First-principles data

Cd2STe (P3m1), +4.5% (0001) biaxial strain by DFT (PBEsol) → volume 30.5 Å³ per atom
Al5P2As3 (R3m) by SevenNet-l3i5 (machine-learned potential) → volume 22.3 Å³ per atom
HfGe2NbO8 (C222), ε_[010] = -1.2%, uniaxial by DFT (PBE) → volume 12.8 Å³ per atom
HfZrN (Pm) by PET-OMat-S (machine-learned potential) → volume 15.8 Å³ per atom
B2 FeCo (Pm-3m) by PET-OMat-S (machine-learned potential) → volume 11.5 Å³ per atom [observed: volume = 11.66 Å³/atom (diffraction)]
CsCl-type TiRu, ε_[001] = +1%, uniaxial by DFT (PBEsol) → volume 14.2 Å³ per atom [observed: unstrained TiRu (Pm-3m): volume = 14.47 Å³/atom (diffraction)]
ZrTaTe4 (P-3m1), -0.75% uniaxial strain along [11-20] by DFT-LDA → volume 25.7 Å³ per atom
L21 LuAu2In, +1.5% (001) biaxial strain by DFT (PBE) → volume 21.0 Å³ per atom [observed: unstrained LuAu2In (Fm-3m): volume = 19.84 Å³/atom (diffraction)]
Ta4Co6AgCu (Cm) by PET-OMat-S (machine-learned potential) → volume 13.5 Å³ per atom
Co2Te3O9 (P63/m) by PBE+U → volume 15.7 Å³ per atom
spinel Lu2CdSe4 by PET-OMat-S (machine-learned potential) → volume 28.2 Å³ per atom
TaZr2CGe2 (P3m1) by DFT (PBEsol) → volume 18.9 Å³ per atom